- AuIn3Pd12 (P4/mmm, No. 123), lead-on-indium substitution (Pb_In) (site 2 of 2), 1 in every 6 substituted: PBEsol substitution energy 0.74 eV
- IrLa3Pt2 (C2/m, No. 12), (100) face, 13.7 Å thick film: HSE06 theoretical electronic band gap 0.00 eV
- InGa4BAs6 (P-4m2): r2SCAN length of lattice vector a 3.932 Å, lattice constant c 17.07 Å
- Be4CdTe5 (I-4m2, No. 119), (100) face, 4.1 Å thick film: r2SCAN IP 5.10 eV
- HLuO (R-3m, No. 166): HSE06 length of lattice vector a 3.683 Å, lattice constant c 18.10 Å, crystallographic density D_x 8.996 g/cm3, average nearest-neighbor distance ⟨d_NN⟩ 2.202 Å, mean interatomic distance between hydrogen and its 10 nearest neighbouring atoms 2.448 Å
- AgGaP2Se6 (P-31c, No. 163), sheet, 2-layer-thick film: PET-OMat-S+D3(BJ) (machine-learned potential) cleavage energy E_cl 0.33 J m-2
- GaMoNi14 (P4/mmm, No. 123), neutral interstitial hydrogen (H_i), 32-site supercell: PBEsol DOS within ~0.4 eV of E_F 1.349 states/eV per atom, spin polarisation near the Fermi level -30.06 %, net μ_spin per cell 7.498 μB, largest on-site spin moment 0.665 μB
- Cu2LaLuO2Se2 (P4mm, No. 99), phosphorus-on-oxygen substitution (P_O), 1 in every 8 substituted: r2SCAN substitution energy 7.91 eV
- CHfTi2 (Cmmm, No. 65): PBEsol (remark: without LO-TO splitting) top zone-centre optical mode 656 cm^-1
- Cr2O7Si2 (C2/m, No. 12), tin-on-chromium substitution (Sn_Cr), 1 in every 6 substituted: r2SCAN (remark: not the ground state) length of lattice vector a 6.304 Å, unit-cell parameter b 8.262 Å, lattice constant c 4.594 Å, average distance from the impurity site to the 6 nearest atoms 2.293 Å, relative change in volume per atom 1.848 %
- K2H6SnO6 (R-3), neutral Sn vacancy, 60-atom cell, from the pure elements: WC (remark: doubtful: it includes the strain energy of another functional's geometry) defect formation energy 7.42 eV
- Cd6HgMgTe8 (P1, No. 1), neutral mercury self-interstitial (Hg_i), 32-atom cell, chemical potentials of the pure elements: PBEsol defect formation energy 1.03 eV
- Al3Hf2Pd (P6_3/mmc, No. 194), silicon-on-aluminum substitution (Si_Al), 1 in every 18 substituted: r2SCAN length of lattice vector a 5.287 Å, lattice constant c 8.305 Å, average distance from the impurity site to the 12 nearest atoms 2.820 Å, relative change in volume per atom -0.658 %
- Ti2Br3ClI2 (Pm): N12 (remark: doubtful: the cells may differ in a second way, such as a distortion that only some of them made, so their differences needn't come from the stated change) DOS within ~0.4 eV of E_F 0.989 states/eV per atom
- La3NiPt3 (Imm2, No. 44), (100) face, 10.1 Å thick film: PBEsol work function φ 3.39 eV
- V3Cr5 (P4/mmm), (110) surface, 4.0 Å film: HSE06 DOS within ~0.2 eV of E_F 0.991 states/eV per atom
- Cs2O2Pb (P-1, No. 2): optB88-vdW theoretical smallest valence-to-conduction band gap at the same k-point 1.849 eV
- nickel orthosilicate spinel, tungsten-on-nickel substitution (W_Ni), 12.5% W-doped: PBEsol (remark: doubtful: the cell isn't fully relaxed) net μ_spin per cell 12.39 μB, largest on-site spin moment 1.528 μB
- Cs2I4Mg (I4/mmm, No. 139): MS2 (remark: doubtful: it includes the strain energy of another functional's geometry) enthalpy of formation -1.53 eV/atom
- AsGaInN (Pmc2_1, No. 26), (110) face, 13.2 Å thick film: HISS+SOC CBM depth below vacuum 4.37 eV
- CoCu3Pt2Ti2 (Pm, No. 6): HSE06 atomic volume 13.3 A^3/atom
- β-ZnP2 (P21/c), Br substituting for Zn (site 1 of 2), 1 in 16: HSE06 (remark: doubtful: this method may have relaxed the cell to another structure than the given one) theoretical widest gap in the density of states around E_F 0.694 eV, theoretical E_LUMO − E_HOMO 0.582 eV, net μ_spin per cell 1 μB, largest on-site spin moment 0.320 μB; vs experiment: undoped ZnP2 (beta, monoclinic, P21/c): band gap 1.6 eV (exciton optical spectroscopy)
- A15 Mo3Si (Pm-3n), W substituting for Si, 1 in 8: AM05 (remark: doubtful: it includes the strain energy of another functional's geometry) substitution energy 2.66 eV
- CaGePtSi2 (I4mm, No. 107), arsenic-on-germanium substitution (As_Ge), 1 in every 9 substituted: r2SCAN DOS within ~0.4 eV of E_F 0.266 states/eV per atom